Simulation summary

When WMo₂Nb in Ama2 is calculated with vdW-DF3-opt2, the atomic volume is 16.4 Å3/atom.
We ran BEEF-vdW on TiMoSiGe₃ in C2 and found that its atomic volume is 15.3 Å3/atom.
We ran PET-OMat-S+D3(BJ) (machine-learned potential) on Ga3SbAs2 in I-4m2 and found that its atomic volume is 24.9 Å3/atom.
When AlGa₂InN₂As₂ in Pm is calculated with PBEsol, the atomic volume is 17.2 Å3/atom.
When Ba2InGaO5 in Ima2 is calculated with PBEsol, the atomic volume is 15.5 Å3/atom.
We ran r2SCAN+D3(BJ)-ATM on Cu₄CsP₃ in R-3m and found that its atomic volume is 18.2 Å3/atom.
When CaRbSbCl₆ in P312 is calculated with AM05, the atomic volume is 35.0 Å3/atom.
When MoW₂C₃ in Cm is calculated with PET-OMat-S (machine-learned potential), the atomic volume is 10.5 Å3/atom.
We ran r2SCAN+SOC on Al₃Cu₂Sc in P6/mmm and found that its atomic volume is 15.6 Å3/atom.
We ran SCAN+rVV10 on CdAlCl4 in P-1 and found that its atomic volume is 26.4 Å3/atom.
As measured, NbZrP (Pnma) has a volume of 17.08 Å³/atom (diffraction). We ran r2SCAN on NbZrP in I4/mmm and found that its atomic volume is 17.3 Å3/atom.
We ran PBEsol on In₄NP₃ in Amm2 and found that its atomic volume is 22.7 Å3/atom.